Simulation summary

Compound & Symmetry & Case & Functional & Remark & Result & measured \\
\hline
EuSrSe2 & P4/mmm, #123 & - & SevenNet-0 (machine-learned potential) & without LO-TO splitting & top optical phonon 132 cm⁻¹ & - \\
scandium aluminate (ScAlO3) & R-3c, #167 & - & HSE06 & - & calculated smallest direct gap 5.782 eV & - \\
hcp Hf & P63/mmc & - & LDA & - & volume 20.9 Å³ per atom & volume = 22.35 Å³/atom (diffraction) \\
Pb3SiO8 & Cmmm, #65 & - & MACE-MPA-0 (machine-learned potential) & - & volume 12.8 Å³ per atom & - \\
ordered Hf0.25Zr0.75O2 & P1, #1 & [001] axis strained uniaxially by -3% & PBE & - & lattice constant a 5.179 Å; lattice constant b 5.286 Å; lattice constant c 5.204 Å; density 6.848 g/cm³; mean distance to the nearest neighbour 2.097 Å; shortest distance from Hf to its first shell of neighbours 2.059 Å & - \\
Ge2Si4C & Cm & -2% biaxial strain in the (010) plane & PET-OMAD-S (machine-learned potential) & - & volume 17.0 Å³ per atom & - \\
ordered Hg0.5Zn0.5Se & P3m1, #156 & - & SevenNet-0 (machine-learned potential) & - & shear modulus (Hill average) 13.71 GPa; Young's modulus (Hill average) 37.53 GPa; elastic constant C11 65.18 GPa; elastic constant C12 39.38 GPa; elastic constant C13 33.97 GPa; elastic constant C33 85.46 GPa & - \\
Pb2NiN2 & I4/mmm, #139 & - & PBE & - & density of states within about 0.2 eV of the Fermi level 0.736 states/eV per atom & - \\